According to DFT-PBEsol, Li3RuNi3O8 [R-3m] has a mean density of states in a window of roughly ±0.4 eV centred on EF of 0.580 states/eV per atom, a spin polarization around the Fermi energy of 27.46 % and a maximum local spin moment of 0.802 Bohr magnetons.
Experiment gives GaSe0.5S0.5 (alloy, layered hexagonal, P63/mmc) a highest zone-centre phonon of 340 cm⁻¹ (Raman spectroscopy). At the PET-OMAD-S+D3(BJ) (machine-learned potential) level, Ga2SeS [R3m] (remark: without LO-TO splitting) shows an ω_max(Γ) of 338 cm^-1.
At the r2SCAN+D3(BJ) level, Sn7ZnO8 [Pmm2] (ε_biax = -1.5% in the (001) plane) shows a cell volume per atom of 17 Å^3/atom.
At the DFT-r2SCAN level, cubic K3Bi (remark: without LO-TO splitting) shows an ω_max(Γ) of 112 cm^-1.